Calculated properties

crystal & space group & case & theory & result & measured \\
\hline
chalcopyrite ZnGeAs2 & I-42d & - & LDA & single-crystal elastic constant C33 111.2 GPa; single-crystal elastic constant C44 56.06 GPa; Poisson's ratio (Voigt–Reuss–Hill average) 0.251; longitudinal sound velocity v_l (polycrystalline) 4.873 km s⁻¹; transverse wave speed c_T in a polycrystalline solid 2.809 km s⁻¹; Debye temperature (elastic) 332.6 K & transverse speed of sound 2.73 km/s, Debye temperature 263 K (from elastic constants) \\
MgCdS2 & I-42d & - & PBEsol & single-crystal elastic constant C33 74.10 GPa; single-crystal elastic constant C44 26.25 GPa & - \\
2H-gallium monophosphide & - & - & PBE & single-crystal elastic constant C33 173.8 GPa; single-crystal elastic constant C44 41.60 GPa; Poisson's ratio (Voigt–Reuss–Hill average) 0.227; Vickers hardness predicted by an empirical model 7.631 GPa; longitudinal sound velocity v_l (polycrystalline) 5.977 km s⁻¹; transverse wave speed c_T in a polycrystalline solid 3.551 km s⁻¹ & GaP (F-43m): Poisson's ratio 0.31 (single crystal), Knoop hardness 950 kgf/mm², or 9.32 GPa (25 g load, orientation-dependent), longitudinal speed of sound 6.32 km/s (298 K), transverse speed of sound 3.75 km/s \\
Ga2O3 & R-3 & - & PBE & single-crystal elastic constant C33 235.9 GPa; single-crystal elastic constant C44 54.05 GPa; Poisson's ratio (Voigt–Reuss–Hill average) 0.289; longitudinal sound velocity v_l (polycrystalline) 6.694 km s⁻¹; transverse wave speed c_T in a polycrystalline solid 3.643 km s⁻¹; Debye temperature (elastic) 551.7 K & Ga2O3 (C2/m): Debye temperature 562 K (single crystal, from elastic constants measured by resonant ultrasound spectroscopy); Ga2O3 (β, C2/m): Poisson's ratio 0.295 (298 K, Voigt average of measured single-crystal stiffnesses) \\
PbSi3C2Ge2 & P3m1, trigonal & - & GFN1-xTB (tight binding) & single-crystal elastic constant C33 202.1 GPa; single-crystal elastic constant C44 32.32 GPa; Poisson's ratio (Voigt–Reuss–Hill average) 0.318; longitudinal sound velocity v_l (polycrystalline) 5.309 km s⁻¹; transverse wave speed c_T in a polycrystalline solid 2.743 km s⁻¹; Debye temperature (elastic) 346.5 K & - \\
NbP & P-6m2 & - & optB88-vdW & single-crystal elastic constant C33 378.0 GPa; single-crystal elastic constant C44 173.5 GPa & - \\
HfKCsF6 & P3m1, trigonal & - & WC & single-crystal elastic constant C33 37.76 GPa; single-crystal elastic constant C44 9.24 GPa & - \\
zincite (zinc monoxide) & - & - & PBEsol & single-crystal elastic constant C33 213.8 GPa; single-crystal elastic constant C44 36.27 GPa; Poisson's ratio (Voigt–Reuss–Hill average) 0.372; longitudinal sound velocity v_l (polycrystalline) 5.928 km s⁻¹; transverse wave speed c_T in a polycrystalline solid 2.673 km s⁻¹; Debye temperature (elastic) 393.6 K & C33 211 GPa, C44 42.3 GPa (single crystal), Poisson's ratio 0.357 (zincite, polycrystal, 298 K, 99% dense, ultrasonic interferometry), longitudinal speed of sound 6.4 km/s (300 K), transverse speed of sound 2.84 km/s (293 K), Debye temperature 415 K \\
magnesium monoxide (MgO) & P42/mnm, tetragonal & in the ZnO lattice & PBEsol & single-crystal elastic constant C33 209.7 GPa; single-crystal elastic constant C44 42.05 GPa & - \\
PbLi2NAs & P4/mmm, tetragonal & - & PBE & single-crystal elastic constant C33 120.7 GPa; single-crystal elastic constant C44 18.87 GPa; Poisson's ratio (Voigt–Reuss–Hill average) 0.291; longitudinal sound velocity v_l (polycrystalline) 3.981 km s⁻¹; transverse wave speed c_T in a polycrystalline solid 2.160 km s⁻¹; Debye temperature (elastic) 282.2 K & - \\
KMgBiH6 & P3m1 & - & PBEsol & single-crystal elastic constant C33 26.77 GPa; single-crystal elastic constant C44 6.71 GPa; Poisson's ratio (Voigt–Reuss–Hill average) 0.252; longitudinal sound velocity v_l (polycrystalline) 2.332 km s⁻¹; transverse wave speed c_T in a polycrystalline solid 1.342 km s⁻¹; Debye temperature (elastic) 181.2 K & - \\
BeLiP & P4/nmm, tetragonal & - & PBE & single-crystal elastic constant C33 114.3 GPa; single-crystal elastic constant C44 41.81 GPa; Poisson's ratio (Voigt–Reuss–Hill average) 0.222; longitudinal sound velocity v_l (polycrystalline) 7.766 km s⁻¹; transverse wave speed c_T in a polycrystalline solid 4.645 km s⁻¹; Debye temperature (elastic) 651.0 K & - \\